crystal  symmetry  system  functional  remark  result  experiment
Mg2 Pd3 Pt9 Sc2  Fmm2  -  optB88-vdW  doubtful: it includes the strain energy of another functional's geometry  energy relative to the I4/mmm order -0.119 meV/atom  -
Co3 Lu2 Ni1 Si4  C222  -  BEEF-vdW  -  density of states within about 0.4 eV of the Fermi level 0.640 states/eV per atom  -
nitrogen  P2<sub>1</sub>  at p = 4 GPa  vdW-DF-cx  -  calculated band gap 6.23 eV  N2 (Pa-3): optical gap 8.5 eV (film, 6 K, VUV absorption)
Ta2W3Mo2  R-3m  -  DFT-PBEsol  -  density of states within about 0.2 eV of the Fermi level 0.416 states/eV per atom; shear modulus (Hill average) 124.7 GPa; Young's modulus (Hill average) 325.6 GPa; elastic constant C11 443.2 GPa; elastic constant C12 192.8 GPa; elastic constant C13 208.8 GPa  -
bismuth oxysulfide  Pnnm  +1.5% isotropic strain within the (100) plane  hybrid DFT (HSE06)  -  lattice constant a 3.865 Å; lattice constant b 12.10 Å; lattice constant c 3.894 Å; density 8.790 g/cm³; mean distance to the nearest neighbour 2.362 Å; shortest distance from O to its first shell of neighbours 2.199 Å  Bi2O2S (Pnnm): a = 3.874 Å (X-ray diffraction, on the paper's own axes)
Bi2 Ca1 O6  P-31m  +1% isotropic strain within the (10-10) plane  HSE06+BSE  doubtful: the reference from which the result counts may be unsound  binding energy of the lowest direct exciton 0.549 eV  -
BaCr2O5  Pmmn  +3% uniaxial strain along [001]  DFT (LDA)  -  magnetic moment 0.00 μB/atom  -
2H-niobium diselenide  P6<sub>3</sub>/mmc  -  rev-vdW-DF2  doubtful: a label or description may not fit the structure that was computed  formation energy -0.87 eV/atom  -
C<sub>18</sub>H<sub>14</sub>N<sub>2</sub>S<sub>4</sub>  P2<sub>1</sub>/c  (100)-plane biaxial strain: +1%, cell clamped out of plane  HSE06+D3(BJ)  doubtful  hole mass (harmonic mean over directions) 5.176 m_e  -
Mo1 Pd5 Te1  P4/mmm  -  MACE-MPA-0 (machine-learned potential)  -  elastic constant C44 50.89 GPa; highest zone-centre vibration of the computed cell 180.8 cm⁻¹; Poisson's ratio (Hill average) 0.324; longitudinal speed of sound in a polycrystal 4.098 km/s; transverse speed of sound in a polycrystal 2.091 km/s; elastic Debye temperature 270.2 K  -
Hg3 Mg2 Te5  I-4m2  (001)-plane biaxial strain: +1.6%, cell clamped out of plane  DFT-PBEsol  -  calculated band gap 0.22 eV  -
F5 Fe1 Rb2  P4/mmm  -  DFT-PBEsol  -  largest spin moment on one atom 4.060 μB  F5 Fe1 Rb2 (Pnma): ordered moment 3.4 μB (for Fe, extrapolated to low temperature, non-collinear, neutron diffraction)
C<sub>18</sub>H<sub>16</sub>S<sub>2</sub>  P2<sub>1</sub>/c  -  PBEsol+D3  doubtful: it includes the strain energy of another functional's geometry  formation energy -0.05 eV/atom  -
La1 Mg2 O6 Ta1  R-3  -  rMS-RPBEl  -  onset of strong absorption (10 per μm) 4.620 eV; reflectance at 589 nm 12.89 %; refractive index at 589 nm 2.121; extinction coefficient at 589 nm 0.000; refractive index at 193 nm 2.066; extinction coefficient at 193 nm 1.069  -
Ge1 Pd2  P4/nmm  -  WC  -  density of states within about 0.2 eV of the Fermi level 0.193 states/eV per atom  -
51R-silicon carbide  -  [0001] axis strained uniaxially by +2.4%  Tersoff (force field)  -  volume 10.3 Å³/atom  unstrained SiC (51-layer polytype, R3m): volume 10.34 Å³/atom (diffraction)
Al2 Fe1 Ir2 Mn1 Nb2  P-4m2  -0.75% isotropic strain within the (001) plane  DFT-PBEsol  -  density of states within about 0.2 eV of the Fermi level 0.279 states/eV per atom; spin polarisation near the Fermi level 66.05 %; largest spin moment on one atom 1.202 μB; energy relative to the unstrained cell 1.768 meV/atom; mean in-plane stress, positive in tension -2.468 GPa  -
Cr1 F7 Na2 Ni1  Imma  -  DFT (r2SCAN)  -  electron effective mass 2.45 m_e  -
HfTiCoIn  P4mm  +1% uniaxial strain along [110]  DFT (r2SCAN)  -  magnetic moment 0.36 μB/atom  -
6R-tantalum(IV) sulfide  -  -  r2SCAN-L  -  density of states within about 0.2 eV of the Fermi level 0.601 states/eV per atom  -
ReCoIn  I4mm  -  DFT-PBEsol  -  magnetic moment 0.12 μB/atom  -
KLiMnO2  C2/m  spins ferromagnetic  hybrid DFT (HSE06)  -  calculated band gap 2.20 eV  -
PtCu3  P4/nmm  -2.4% biaxial strain in the (001) plane  DFT (LDA)  -  density of states within about 0.2 eV of the Fermi level 0.516 states/eV per atom  -
Al1 S1 Te1  P2<sub>1</sub>/c  -  DFT (r2SCAN)  -  shortest distance from S to its first shell of neighbours 2.413 Å; longest distance from S to its first shell of neighbours 2.424 Å  -